1. MgV2O5 [Cmcm], uniaxial [001] strain of -1.2%: vdW-DF-cx magnetic moment 0.25 μB/atom
2. chromium ditelluride [Pnnm]: r2SCAN meta-GGA (remark: not the ground state) magnetic moment 0.00 μB/atom [experiment: CrTe2 (P-3m1): saturation moment per atom = 0.7 μB (magnetisation)]
3. Fe3Co3Pd2 [P4mm]: DFT (PBEsol) magnetic moment 1.74 μB/atom
4. LaFeSn2 [Cmcm]: MS-PBEl magnetic moment 0.61 μB/atom
5. Co3CuAl4 [Pmmm], with the lattice vectors of Rh3CuAl4: DFT (PBEsol) magnetic moment 0.12 μB/atom
6. Fe4Pt3Pd [Pmmm]: r2SCAN meta-GGA magnetic moment 1.77 μB/atom
7. WV3O8 [P2/m], +1.2% shear deformation between [010] and [001]: SCAN magnetic moment 0.35 μB/atom
8. MnRuRhGe [F-43m], -3% biaxial strain in the (001) plane: r2SCAN meta-GGA magnetic moment 1.02 μB/atom
9. Mo2VSe2Te4 [P3m1]: rev-vdW-DF2 magnetic moment 0.09 μB/atom
10. Mn2FeCoC4 [I-4]: HSE06 hybrid DFT magnetic moment 0.68 μB/atom
11. α-oxygen [C2/m], -1.5% (100) biaxial strain: rVV10+SOC magnetic moment 1.00 μB/atom
12. Cr2PdTe6 [P-31m], -0.5% uniaxial strain along [11-20]: HSE06 hybrid DFT magnetic moment 0.57 μB/atom